Task: estimate the PET-OMAD-S (machine-learned potential) result for Pd<sub>5</sub>Pt<sub>3</sub>Zn<sub>3</sub> [Cm].
Answer: ΔH<sub>f</sub> -0.33 eV/atom

Q: What does HSE06+D3 give for InBr<sub>3</sub> [C2/m]?
A: The V/N is 32.7 Å^3/atom.
Measurements on it find a volume of 30.33 Å³/atom (diffraction).

Task: estimate the PET-OMat-S (machine-learned potential) result for a neutral Si vacancy (site 1 of 8) in GeSi2 [Pm] (24-atom cell, Si-rich).
Answer: ΔE<sub>f</sub> 3.34 eV

Q: What does HSEsol give for the (10-10) Ca<sub>2</sub>MgAg<sub>3</sub> surface [P-3m1] (film thickness 8.7 Å)?
A: The WF is 3.24 eV.

Task: estimate the DFT-LDA result for the (010) Pb<sub>4</sub>SnS<sub>4</sub>Se surface [Cm] (film thickness 6.3 Å).
Answer: E<sub>vac</sub> − E<sub>VBM</sub> 4.56 eV

Q: What does GGA-PBEsol give for Ru at the Ti position (Ru<sub>Ti</sub>) in MAX-phase Ti<sub>2</sub>GaC (1/16 substitution)?
A: The substitution energy is 1.45 eV.

Task: estimate the GGA-PBEsol result for the (110) surface of SrMnZrN3 [P21/m] (9.0 Å film).
Answer: γ<sub>surf</sub> 1.10 J/m^2

Q: What does HSE06 hybrid DFT give for Ta substituting for Zr (site 1 of 4) in Zr5Ti3N8 [Cmm2] (1 in 10)?
A: The density of states within about 0.4 eV of the Fermi energy is 0.307 states/eV per atom.

Task: estimate the MS0 result for MnGeCl<sub>4</sub> [C2/m] (remark: doubtful: it includes the strain energy of another functional's geometry).
Answer: ΔH<sub>f</sub> -1.06 eV/atom

Q: What does PBEsol+D3(BJ) give for Zn at the Ga position (Zn<sub>Ga</sub>) in Cu<sub>2</sub>Ga<sub>2</sub>SeTe<sub>3</sub> [C2] (1/8 substitution) (remark: doubtful: it includes the strain energy of another functional's geometry)?
A: The substitution energy is 0.43 eV.

Q: What does r2SCAN meta-GGA give for BaLa4 [I4/mmm]?
A: The a is 3.817 Å and the lattice parameter c is 28.09 Å.

Q: What does GGA-PBEsol give for Sc at the Zr position (Sc<sub>Zr</sub>) in YZr<sub>2</sub>Zn<sub>9</sub> [C2/m] (1/6 substitution)?
A: The substitution energy is -0.05 eV.

Task: estimate the AM05 result for the (311) L12 FePd<sub>3</sub> surface [Pm-3m] (film thickness 4.6 Å) (remark: doubtful).
Answer: spin polarization around the Fermi energy -44.64 %

Q: What does PET-MAD-S 1.6 (machine-learned potential) give for AlGa<sub>3</sub>S<sub>2</sub>Se<sub>4</sub> [P1]?
A: The speed of sound (shear waves, polycrystal) is 2.289 km s⁻¹ and the θ<sub>D</sub>^el is 260.5 K.

Task: estimate the HSE06 hybrid DFT result for NbVO<sub>5</sub> [P-1].
Answer: ΔH<sub>f</sub> -2.57 eV/atom

Q: What does HSE06 hybrid DFT give for Cu2ScAlSe4 [Fmm2]?
A: The theoretical band gap is 2.32 eV.